Simulation summary

In experiments on LuFeO3 (Pnma), the volume is 10.94 Å³/atom (diffraction).
Task: estimate the revPBE result for orthorhombic LuFeO3 in Pnma.
Answer: volume 11.4 Å^3/atom

In experiments on MgAl2O4 (Fd-3m), the formation enthalpy is -553 kcal/mol (spinel, 298 K).
Q: What does vdW-DF-cx give for normal spinel magnesium aluminate?
A: The formation energy is -3.12 eV atom⁻¹.